Calculated properties

HfZrTi2O8 [Pmmm] was studied in HSEsol, where its calculated smallest direct gap equals 3.351 eV. rhombohedral ordered Ge0.6Si0.4 [No. 166] (biaxial ε∥ = +1.2%, (0001) plane) was studied in GFN1-xTB (tight binding), where its energy relative to the unstrained cell equals 3.132 meV/atom and its mean in-plane stress, positive in tension equals 1.757 GPa. Within DFT-PBEsol, tetragonal ordered Ta0.5Nb0.5Rh3 [No. 123] is found to have an energy of formation of -0.58 eV per atom. Within DFT (LDA), hexagonal ordered GaSe0.5S0.5 [No. 187] is found to have a calculated smallest direct gap of 0.991 eV. monoclinic Nb2NPO [No. 10] was studied in PET-OMAD-S (machine-learned potential), where its volume equals 17.2 Å³ per atom. Within PBEsol0, monoclinic ordered PbS0.75Se0.25 [No. 13] is found to have a calculated band gap of 1.53 eV. Within PET-MAD-S 1.6 (machine-learned potential), rhombohedral ordered In0.5Al0.5N [No. 160] is found to have a volume of 12.9 Å³ per atom. Within DFT-r2SCAN, HfTaTiO6 [Imm2] is found to have a volume of 10.2 Å³ per atom. rhombohedral BaHfS2 [No. 160] was studied in DFT-PBE, where its density of states within about 0.2 eV of the Fermi level equals 0.605 states/eV per atom and its mean Fermi velocity equals 1.908 10⁵ m/s. tetragonal LaYFe2O6 [No. 123] was studied in DFT-PBE, where its net moment equals 0.58 μB per atom. Within DFT-PBEsol, monoclinic IrCoSi2 [No. 4] (biaxial ε∥ = +0.5%, (001) plane) is found to have a volume of 12.0 Å³ per atom. cubic FeSiAs [No. 216] was studied in DFT (LDA), where its bulk modulus equals 163 GPa. Within PBE+D3(BJ), monoclinic HfCl4 [No. 13] (-1% uniaxial strain parallel to [001]) (remark: doubtful) is found to have a hole mass (harmonic mean over directions) of 1.673 m_e. Cd3S2Te [P3m1] was studied in SevenNet-0 (machine-learned potential), where its volume equals 29.3 Å³ per atom. Within GW (G0W0 from PBE), tetragonal perovskite KNbO3 (biaxial ε∥ = +2.25%, (001) plane) is found to have a calculated smallest direct gap of 3.202 eV. Within PET-OMat-S (machine-learned potential), tetragonal YSc2AlN4 [No. 139] (+1% uniaxial strain parallel to [100]) is found to have a volume of 11.8 Å³ per atom. orthorhombic Zn [No. 69] was studied in DFT-PBEsol, where its volume equals 14.6 Å³ per atom. In experiments on Zn (P63/mmc), the volume is 15.21 Å³/atom (diffraction). Within PET-OMat-S (machine-learned potential), hexagonal Ba2AgAuBi2 [No. 187] (-3% strain along the [0001] axis, no transverse cell relaxation) is found to have an energy relative to the unstrained cell of 3.362 meV/atom and a uniaxial stress, positive in tension of -1.005 GPa. GaAl5P3As3 [P3m1] (at 2 GPa) was studied in r2SCANh, where its calculated smallest direct gap equals 2.627 eV. Within PET-OMat-S+D3(BJ) (machine-learned potential), monoclinic InYAlN3 [No. 4] is found to have a bulk modulus of 142 GPa. Within PET-OMat-S (machine-learned potential), orthorhombic Fe3Co5B4 [No. 38] (+2% uniaxial strain parallel to [010]) is found to have an energy relative to the unstrained cell of 2.755 meV/atom and a uniaxial stress, positive in tension of 4.823 GPa. Within DFT-PBEsol, orthorhombic ordered Mg0.75Zn0.25O [No. 25] (biaxial ε∥ = +1.5%, (010) plane) is found to have a calculated smallest direct gap of 2.739 eV. rhombohedral CeO [No. 160] (pressurized to 3 GPa) was studied in DFT-PBEsol (remark: not the ground state), where its largest spin moment on one atom equals 0.786 μB. Within DFT-r2SCAN, orthorhombic LiBiTeO6 [No. 74] is found to have a hole mass (harmonic mean over directions) of 3.177 m_e.